Q: What does DD-r2SCANH give for orthorhombic CClF$_3$ (Cmc2$_1$) (at 3 GPa)?
A: The calculated band-gap energy is 11.88 eV.

Q: What does B1WC give for tetragonal titanium platinum indium antimonide (Ti$_2$Pt$_2$InSb) (I$\bar{4}$2d)?
A: The calculated band-gap energy is 1.58 eV.

Q: What does B1WC give for orthorhombic SO$_2$ (Aea2) (uniaxial strain ε = +1% along [010])?
A: The calculated band-gap energy is 4.42 eV.

Task: estimate the HSE06 result for tetragonal Mn-Ni-Au compound Mn$_2$Ni$_2$Au (P4/mbm).
Answer: calculated band-gap energy 0.00 eV

Q: What does HSE06+D3(BJ) give for monoclinic SbAs$_5$S$_3$Se$_6$ (Cm) (uniaxial strain ε = -3% along [100])?
A: The calculated band-gap energy is 0.90 eV.

Task: estimate the HSE06 result for trigonal Hf$_5$TaGeC$_3$ (P3m1).
Answer: calculated band-gap energy 0.00 eV

Q: What does r2SCAN give for monoclinic calcium nickel nitride (Ca$_2$NiN$_2$) (C2/m)?
A: The calculated band-gap energy is 0.00 eV.

Q: What does r2SCAN give for TiOF (P41212)?
A: The calculated band-gap energy is 0.00 eV.

Q: What does evGW0@r2SCAN give for monoclinic C$_2$H$_4$N$_2$S$_2$ (P2$_1$/c)?
A: The calculated band-gap energy is 4.50 eV.

Task: estimate the HSE06 result for SnPtS3Se (Pm).
Answer: calculated band-gap energy 1.54 eV

Q: What does sX-LDA give for C22H10Cl4N2 (P-1) (at 1.5 GPa)?
A: The calculated band-gap energy is 1.63 eV.

Q: What does WC give for rhombohedral Ba$_2$BiTaO$_6$ (at 9 GPa)?
A: The calculated band-gap energy is 2.20 eV.
In the lab, Ba2BiTaO6 (R-3) shows a band gap of 3.2 eV (film, 40 nm, optical absorption).

Task: estimate the r2SCAN result for cubic Cr-Co-Sn compound CrCo$_2$Sn (Fm$\bar{3}$m) (at the lattice parameters of CrRh$_2$Sn).
Answer: calculated band-gap energy 0.00 eV

Task: estimate the LDA result for tetragonal cesium iron antimonide (CsFeSb) (P4/nmm) (at 8 GPa).
Answer: calculated band-gap energy 0.00 eV

Q: What does HSE06 give for rhombohedral strontium bismuth niobium oxide (SrBi$_2$NbO$_6$) (R3)?
A: The calculated band-gap energy is 0.00 eV.

Task: estimate the r2SCAN-L result for CsTlTaCl6 (P3m1) (+1.5% biaxial strain in the (0001) plane).
Answer: calculated band-gap energy 0.00 eV

Task: estimate the v2-sregTM result for monoclinic Zr$_4$Ta$_2$SiC$_4$ (C2/m) (at 8 GPa).
Answer: calculated band-gap energy 0.00 eV

Q: What does PBEsol+DMFT give for hexagonal vanadium selenide (VSe) (P6$_3$/mmc) (biaxially strained by +2.4% in the (10$\bar{1}$0) plane, cell otherwise fixed) (remark: not the ground state)?
A: The calculated band-gap energy is 0.84 eV.

Task: estimate the HSEsol result for monoclinic Co-Ag-Cu-Ir compound Co$_2$Ag$_2$CuIr (C2/m).
Answer: calculated band-gap energy 0.00 eV

Task: estimate the B1WC result for Ca2NbN3 (C2/c) (-3% biaxial strain in the (010) plane).
Answer: calculated band-gap energy 3.17 eV

Task: estimate the PBEsol+SOC result for Ba2Fe2OSe2Br2 (I4/mmm).
Answer: calculated band-gap energy 0.00 eV

Task: estimate the r2SCAN+D3(BJ) result for C2H10BN (P21/c).
Answer: calculated band-gap energy 6.84 eV

Q: What does PBEsol give for monoclinic La-Co-Ag compound La$_2$CoAg (P2$_1$/m) (uniaxial strain ε = -1.5% along [010])?
A: The calculated band-gap energy is 0.00 eV.

Task: estimate the HSE06 result for orthorhombic calcium hafnium nitride (CaHfN$_2$) (Imma) (ordered, space group C2/m) (remark: doubtful).
Answer: calculated band-gap energy 0.25 eV